We ran SevenNet-l3i5 (machine-learned potential) on the (11-20) surface of InGa2AsSb2 (P3m1) (4.4 Å film) and found that its specific surface energy is 0.32 J m-2.
When the (110) surface of TiTaGe2Si2 (F222) (4.2 Å film) is calculated with MACE-MPA-0 (machine-learned potential), the specific surface energy is 1.21 J m-2.
When cadmium metastannate (C2/m) is calculated with GGA-PBEsol (remark: doubtful), the orientationally averaged effective hole mass (harmonic average) is 3.208 m_0.
In experiments on bulk KCl (NaCl structure, Fm-3m), the band gap is 8.5 eV (approximate value). When the (110) facet of B2 potassium chloride (Pm3̄m) (10.9 Å film) is calculated with HSE06@PBE, the theoretical E_g is 5.44 eV.
When a two-dimensional crystal of 3R-molybdenum diselenide (1 layer) is calculated with r2SCAN+rVV10, the electron effective mass is 0.50 m_0.
We ran r²SCAN on Cs₂Pt₃S₂Se₂ (Fmm2) and found that its orientationally averaged effective hole mass (harmonic average) is 1.010 m_0.
We ran MS2 on a sheet of WSSe (R3m) (1 layer) (remark: doubtful) and found that its E_vac − E_VBM is 5.90 eV.
We ran WC on neutral interstitial Sb in ordered AlAs₀.₇₅Sb₀.₂₅ (Pmm2) (32-atom cell) and found that its M_tot per cell is 0.925 Bohr magnetons and its largest on-site spin moment is 0.336 Bohr magnetons.
When a (110) film of HfCd (about 9 Å thick ({100} on the underlying cubic axes)) is calculated with GGA-PBE, the work function φ is 3.73 eV.
In the lab, Rb2Se (Fm-3m) shows a volume of 42.97 Å³/atom (diffraction). We ran MACE-MPA-0 (machine-learned potential) on cubic rubidium selenide and found that its cell volume per atom is 45.8 A^3/atom.
In experiments on bulk AlAs (zinc blende, F-43m), the band gap is 2.15 eV (300 K, indirect). When the (11-20) surface of wurtzite AlAs (P63mc) (10.0 Å film) is calculated with GGA-PBEsol, the theoretical E_g is 1.49 eV.
We ran GGA-PBE on ordered Al₀.₆₂₅In₀.₃₇₅N (Cm) and found that its E_mix (ref. InN and AlN, both P63mc) is 56.32 meV per atom.
We ran SevenNet-0 (machine-learned potential) on the (112̄0) facet of AlTaCSi (R3m) (4.5 Å film) and found that its specific surface energy is 1.85 J m-2.
When Cs₅AgSeS₂ (Cm) is calculated with PBEsol+D3, the electron effective mass is 0.32 m_0.
When the (112̄0) facet of Ni₂AsI (P6̄m2) (3.7 Å film) is calculated with GGA-PBEsol, the work function φ is 4.69 eV.
We ran GGA-PBE on a two-dimensional crystal of Pt₃Te₂ (I4/mmm) (4 layers) and found that its work function φ is 3.80 eV.